| Formula | Space group | Case | Functional | Result | lab value |
|---|---|---|---|---|---|
| Pd2AgCu3 | P4/mmm | - | PET-OMat-S (machine-learned potential) | elastic tensor component C$_{44}$ 83.54 GPa; Voigt-Reuss-Hill Poisson ratio ν$_{VRH}$ 0.381 | - |
| NbNi$_2$ | Fd$\bar{3}$m | - | OFR2 | cell volume per atom 12.6 Å3/atom | - |
| Cs2RbAsF6 | Fm-3m | -0.8% uniaxial strain along [110] | DFT (PBEsol) | calculated lowest direct bandgap 4.488 eV | - |
| SrPd$_5$ | P6/mmm | - | hybrid DFT (HSE06) | cell volume per atom 18.8 Å3/atom | volume = 18.37 Å³/atom (diffraction) |